Computed values

According to r²SCAN, silver magnesium gallium selenide (AgMg₂GaSe₄) in Pmn2₁ (biaxially strained by +3.6% in the (010) plane) has an atomic volume of 26 Å³ per atom.

At the LDA level, orthorhombic germanium disulfide shows an atomic volume of 24 Å³ per atom. Experimentally, GeS2 (Fdd2) has a volume of 24.82 Å³/atom (diffraction).